First-principles data

1. K3BN2 [R-3c]: HSE calculated energy band gap 2.91 eV
2. K2GeOS2 [C2/m]: HSE calculated energy band gap 4.13 eV
3. Rb3TlU2Te6 [C2/m]: r2SCAN+rVV10 calculated energy band gap 0.54 eV
4. CsBaAs3 [C2/m]: HSE calculated energy band gap 1.08 eV
5. LaAg2F11 [Ibam]: HSE calculated energy band gap 1.93 eV
6. ordered Ba2Te0.5Se0.5At [P2/m]: HSE calculated energy band gap 0.00 eV
7. SrThF6 [Fm-3m]: HSE calculated energy band gap 8.69 eV
8. C11H10N4O3S2 [P-1]: HSE calculated energy band gap 3.45 eV
9. Na2HPO4 [P21/c]: GW (G0W0 from r2SCAN) calculated energy band gap 8.75 eV
10. Rb2TmYS4 [P2/m]: r2SCAN+rVV10 (remark: 4f levels left out) calculated energy band gap 2.64 eV
11. LiSr2TcN4 [P21/m]: r²SCAN calculated energy band gap 1.70 eV
12. Ba6Bi2AsS [P21/c]: HSE calculated energy band gap 0.00 eV
13. CsRb2As2 [C2/m]: HSE calculated energy band gap 0.12 eV
14. CuSb2F12 [P-1]: HSE calculated energy band gap 4.72 eV
15. Sr4CaCr2O6S2 [P-4m2]: HSE calculated energy band gap 3.30 eV
16. NaAgCdCl4 [Imma]: HSE calculated energy band gap 3.96 eV
17. TlLuSe2 [R-3m]: HSE calculated energy band gap 1.46 eV
18. Ba2Mg3Ge4 [C2/m]: HSE calculated energy band gap 0.00 eV
19. ordered In0.5Ga0.5N [Pmc21]: GW (G0W0 from r2SCAN) calculated energy band gap 1.65 eV; vs experimental value: In0.5Ga0.5N (alloy, wurtzite, P63mc): band gap = 1.75 eV (film, 295 K, optical absorption)
20. B-V2O5 [C2/c]: HSE calculated energy band gap 2.64 eV; vs experimental value: V2O5 (Pmmn): band gap = 2.17 eV
21. CsSnI3 [P4/mbm]: HSE calculated energy band gap 0.71 eV
22. PdCu3Ga3 [P63/m]: r²SCAN calculated energy band gap 0.00 eV
23. SrEuCdO2Cl2 [Cm]: HSE calculated energy band gap 1.40 eV
24. BaIr2Ge2 [Fddd]: HSE calculated energy band gap 0.00 eV